Computed values

In experiments on unstrained Mg2SiO4 (Pnma), the volume is 10.33 Å³/atom (298 K, diffraction). Within PET-MAD-S 1.6 (machine-learned potential), Mg2SiO4 (space group P-3m1) (-1.6% biaxial strain in the (0001) plane) is found to have an average volume per atom of 10.1 Å³/atom.
SnCrSrBaO6 (space group F-43m) (biaxially strained by -3% in the (001) plane) was studied in MS0, where its largest atomic spin magnetic moment equals 1.855 Bohr magnetons.
Within OFR2, AgPt4Sr2Sb3 (space group P-4m2) (-3% strain applied along the [001] axis) is found to have an average volume per atom of 22.3 Å³/atom.
Within PET-MAD-S 1.6 (machine-learned potential), InCuAg2 (space group P3m1) (remark: without LO-TO splitting) is found to have a highest Γ-point phonon frequency of 203 1/cm.